Task: estimate the PBE result for InScO₃ (P6₃/mmc).
Answer: volume 13 Å³ per atom

Task: estimate the SevenNet-l3i5 (machine-learned potential) result for SnNbPb₂O₆ (P4/mmm).
Answer: volume 14 Å³ per atom

Task: estimate the LDA result for lead(II) selenide (I4/mmm).
Answer: volume 28 Å³ per atom
Experimentally, PbSe (Fm-3m) has a volume of 28.67 Å³/atom (298 K, diffraction).

Task: estimate the PET-MAD-S 1.6+D3(BJ) (machine-learned potential) result for WSTe (P-6m2) (-1.2% biaxial strain in the (0001) plane).
Answer: volume 21 Å³ per atom

Task: estimate the PBE+D3(BJ) result for Zr2TiSnS8 (P2/m) (+1.5% uniaxial strain along [100]).
Answer: volume 21 Å³ per atom

Q: What does PBE+D3(BJ) give for AlZnCuAs₂ (Pmmm)?
A: The volume is 19 Å³ per atom.

Task: estimate the SevenNet-l3i5+D3(BJ) (machine-learned potential) result for BiSb₃Te₆ (R3m) (uniaxial [11̄00] strain of +0.5%).
Answer: volume 32 Å³ per atom

Task: estimate the PBE result for NaCl-type terbium mononitride (uniaxial [111] strain of -1.6%).
Answer: volume 15 Å³ per atom
In experiments on unstrained TbN (Fm-3m), the volume is 15.01 Å³/atom (diffraction).

Q: What does rVV10 give for SnSr₂GeF₈ (P4mm)?
A: The volume is 15 Å³ per atom.

Task: estimate the vdW-DF result for ZnCdSSe (P3m1).
Answer: volume 26 Å³ per atom

Q: What does PBEsol give for InAgRb₂Cl₆ double perovskite?
A: The volume is 27 Å³ per atom.

Q: What does rev-vdW-DF2 give for Sn2SSe (Pmn21) (+0.5% uniaxial strain along [001])?
A: The volume is 26 Å³ per atom.

Q: What does LDA give for Zn₆MnV (P4/mmm)?
A: The volume is 13 Å³ per atom.

Q: What does PBE give for Cr₁₂PrC₆ (R3̄m)?
A: The volume is 10 Å³ per atom.

Task: estimate the PET-MAD-S 1.6 (machine-learned potential) result for zinc(II) oxide (P4₂/mnm).
Answer: volume 12 Å³ per atom
In the lab, ZnO (P63mc) shows a volume of 11.90 Å³/atom (293 K, diffraction).

Task: estimate the EAM (force field) result for alpha-cobalt metal.
Answer: volume 11 Å³ per atom
As measured, it has a volume of 11.07 Å³/atom (diffraction).

Q: What does PBE give for InAlO3 (Pm-3m)?
A: The volume is 10 Å³ per atom.

Task: estimate the PBEsol result for Al2Nb (Fddd).
Answer: volume 17 Å³ per atom

Task: estimate the MACE-MPA-0 (machine-learned potential) result for Ge5S2Se3 (Immm).
Answer: volume 22 Å³ per atom

Q: What does PBEsol give for WZrTe₈ (P422) (+2% biaxial strain parallel to (110))?
A: The volume is 30 Å³ per atom.

Q: What does PBEsol give for Mg₄SSeTe₂ (P3m1)?
A: The volume is 29 Å³ per atom.

Q: What does optB88-vdW give for ReSnS₂Se₂ (P3m1)?
A: The volume is 22 Å³ per atom.

Task: estimate the SevenNet-0+D3(BJ) (machine-learned potential) result for t-tellurium (uniaxial [11̄00] strain of -1%) (remark: doubtful: this method may have relaxed the cell to another structure than the given one).
Answer: volume 31 Å³ per atom
Experiment gives unstrained Te (P3121) a volume of 33.99 Å³/atom (diffraction).

Task: estimate the r2SCAN result for Al₂Ga (P3̄m1) (-2.4% biaxial strain parallel to (0001)) (remark: doubtful: the k-mesh, or the interpolation on it, may be too coarse).
Answer: volume 16 Å³ per atom

Q: What does BLYP give for YScO₃ (P3m1)?
A: The volume is 13 Å³ per atom.

Q: What does rev-vdW-DF2 give for NiBrI (R3m) (-1% biaxial strain in the (0001) plane)?
A: The volume is 25 Å³ per atom.

Q: What does PBEsol give for InGaAlSb3 (P3m1)?
A: The volume is 31 Å³ per atom.

Q: What does PBE give for goethite (HFeO₂) (FM)?
A: The volume is 9 Å³ per atom.
Experiment gives HFeO2 (Pnma) a volume of 8.55 Å³/atom (298 K, diffraction).

Q: What does PET-OMAD-S (machine-learned potential) give for scandium monotelluride (P6₃mc)?
A: The volume is 32 Å³ per atom.
Experimentally, ScTe (P63/mmc) has a volume of 24.71 Å³/atom (293 K, diffraction).

Q: What does LDA give for AlAgSeS (I2₁2₁2₁)?
A: The volume is 22 Å³ per atom.

Task: estimate the rev-vdW-DF2 result for MoNbSe₃Te (P3m1).
Answer: volume 22 Å³ per atom

Task: estimate the LDA result for PtK₂SeS (Pmmm).
Answer: volume 24 Å³ per atom